First-principles data

With r²SCAN, we obtain for BaPbTiO<sub>4</sub> [P2<sub>1</sub>] an atomic volume of 18.2 Å³ per atom.

With r²SCAN+rVV10, we obtain for ZrIBr [R-3] an atomic volume of 31.4 Å³ per atom.

Calculations on BaLu<sub>2</sub>ZnO<sub>5</sub> [Immm] (non-spin-polarized) with GGA-PBE yield an atomic volume of 13.8 Å³ per atom.

Calculations on Mg2Al2O5 [Pna21] with r²SCAN yield an atomic volume of 12.4 Å³ per atom.

With r²SCAN, we obtain for Cd2AsCl2 [P21/c] an atomic volume of 26.1 Å³ per atom. When it is measured, the volume is 25.63 Å³/atom (diffraction).

Calculations on CoFeF<sub>6</sub> [P-1] with r²SCAN+U yield an atomic volume of 12.3 Å³ per atom.

Calculations on MgS<sub>2</sub>O<sub>7</sub> [P-1] with r²SCAN yield an atomic volume of 13.3 Å³ per atom.

With r²SCAN, we obtain for Pd<sub>6</sub>In<sub>5</sub> [P3m1] an atomic volume of 18.0 Å³ per atom.

Calculations on AgCoF<sub>3</sub> [Imma] with r²SCAN yield an atomic volume of 12.4 Å³ per atom.

Calculations on TlAlTe<sub>2</sub> [I-42d] with HSEsol yield an atomic volume of 33.4 Å³ per atom.

With r²SCAN, we obtain for Zr<sub>3</sub>TaC<sub>2</sub>N<sub>2</sub> [R-3m] an atomic volume of 12.0 Å³ per atom.

Calculations on titanite (CaTiSiO<sub>5</sub>) [C2/c] with r²SCAN+U yield an atomic volume of 11.5 Å³ per atom. As measured, it has a volume of 11.43 Å³/atom (diffraction).

With HSE, we obtain for MgAl<sub>2</sub>O(BO<sub>3</sub>)<sub>2</sub> [R-3c] an atomic volume of 11.6 Å³ per atom.

With r²SCAN, we obtain for LuFe<sub>2</sub>Ga<sub>8</sub> [I4/mmm] an atomic volume of 18.0 Å³ per atom.

With r²SCAN+U, we obtain for Sr<sub>2</sub>FeRuO<sub>6</sub> [I4/mmm] an atomic volume of 12.1 Å³ per atom.

Calculations on NpCoB<sub>4</sub> [Cmmm] with r²SCAN yield an atomic volume of 9.5 Å³ per atom.

Calculations on Rb<sub>3</sub>Bi<sub>2</sub>Br<sub>9</sub> [P321] with r²SCAN+rVV10 yield an atomic volume of 37.1 Å³ per atom.

With HSE, we obtain for cubic AgF₃Mn [Pm-3m] an atomic volume of 14.4 Å³ per atom.

Calculations on PrMg<sub>3</sub>Te<sub>4</sub> [P3m1] with r²SCAN yield an atomic volume of 33.7 Å³ per atom.

Calculations on KHf<sub>2</sub>S<sub>4</sub> [P2/m] (non-spin-polarized) with GGA-PBE yield an atomic volume of 25.8 Å³ per atom.

With r²SCAN, we obtain for Ba<sub>4</sub>Fe<sub>3</sub>HfO<sub>12</sub> [Im-3] an atomic volume of 13.0 Å³ per atom.

With r²SCAN+rVV10, we obtain for RbTaNiAs<sub>2</sub> [I-4m2] an atomic volume of 22.9 Å³ per atom.

Calculations on SnI2F2 [Cmce] with r²SCAN+rVV10 yield an atomic volume of 28.4 Å³ per atom.

Calculations on NiTeO4 [I41md] with r²SCAN+U yield an atomic volume of 10.9 Å³ per atom.